Formula; Space group; System; Functional; Remark; Result; experiment
Au3Mn2Pd3; Pmmm, #47; -; HSE06; -; formation energy -0.52 eV/atom; -
RbCN; R3m; on the lattice of KCN; HSE06; -; "calculated smallest direct gap 7.339 eV; hole mass (harmonic mean over directions) 2.196 m_e"; -
CuAlOTe; P4/nmm; -; SevenNet-l3i5 (machine-learned potential); -; volume 15.5 Å³/atom; -
ordered HfCuGe0.5Si0.5As; P-4m2, #115; -; PET-OMat-S (machine-learned potential); -; formation energy -0.50 eV/atom; -
ordered Ba0.25Ca0.75S; P4/mmm, #123; -; r2SCAN; -; "shear modulus (Hill average) 34.95 GPa; Young's modulus (Hill average) 86.37 GPa; elastic constant C11 97.45 GPa; elastic constant C12 43.85 GPa; elastic constant C13 21.33 GPa"; -
C5H7Br2N5; Pnma, #62; -; rVV10; -; volume 11.7 Å³/atom; -
Cu6Ge2InY6; C2/m, #12; at 15 gigapascals; r2SCAN; -; volume 17.5 Å³/atom; -
ordered CdSe0.125Te0.875; Pmm2, #25; -; MACE-MPA-0 (machine-learned potential); -; formation energy -0.50 eV/atom; -
C9H7P3; P-1, #2; fixed C9H7As3 cell; BEEF-vdW; -; calculated smallest direct gap 1.104 eV; -
α-CF4; C2/c; at 4 GPa; HSE06+D3; doubtful: the pseudopotential, basis or grid may have caused an error; "lattice constant a 7.951 Å; lattice constant b 3.931 Å; lattice constant c 7.641 Å; density 2.788 g/cm³; change in volume -20.68 %"; CF4 (C2/c): a = 8.435, b = 4.32, c = 8.48 Å (diffraction, on the paper's own axes)
Cu9Ni2Au; P4/mmm; -; PBEsol+SOC; -; calculated band gap 0.00 eV; -
alpha-CO; -; -; vdW-DF2; -; volume 20.6 Å³/atom; -
Pt5Li; P4/mmm; -; PBEsol; -; volume 14.5 Å³/atom; -
Au6In2Ge; C2/m; on the lattice of Au6In2Ag; PBEsol; -; calculated band gap 0.00 eV; -
C15H15N3O2; P-1, #2; at 4 gigapascals; HSE06+D3(BJ); -; electron effective mass 1.78 m_e; -
AlO4W; Cmmm, #65; -1.5% uniaxial deformation along [010]; r2SCAN; -; volume 9.8 Å³/atom; unstrained AlO4W (C2/m): volume 9.78 Å³/atom (diffraction)
Al2CuNi; P4/mmm, #123; biaxially strained by -1% in the (001) plane; PET-OMAD-S (machine-learned potential); -; volume 12.2 Å³/atom; -
SrMgSSe; R3m; -; PBEsol; -; "shear modulus (Hill average) 32.12 GPa; Young's modulus (Hill average) 81.42 GPa; elastic constant C11 95.60 GPa; elastic constant C12 39.82 GPa; elastic constant C13 37.91 GPa"; -
Cl6GeK2; I4/m, #87; -; SevenNet-l3i5 (machine-learned potential); without LO-TO splitting; highest zone-center phonon 284 cm-1; -
Sb2ZnZr6; P-62m, #189; at 3 gigapascals; PET-OMat-S (machine-learned potential); -; volume 21.5 Å³/atom; -
tistarite (O3Ti2); -; uniaxially strained by +3% along [1-100], zero transverse strain; r2SCAN; -; "density of states within about 0.2 eV of the Fermi level 0.392 states/eV per atom; energy relative to the unstrained cell 9.234 meV/atom; uniaxial stress, positive in tension 9.895 GPa"; -
Mg2NiGaO6; R3; -; SevenNet-l3i5 (machine-learned potential); -; bulk modulus 157 GPa; -
Au4GeZn4; I4/mmm, #139; fixed Au4Ag4Ge cell; HSE12s; -; calculated band gap 0.00 eV; -
ordered Hf1.5Ti0.5CS; P-3m1, #164; biaxially strained by +1.2% in the (0001) plane; OFR2; doubtful: the average over energy may be far from the value at the Fermi level itself, and can even change the other way; density of states within about 0.4 eV of the Fermi level 0.239 states/eV per atom; -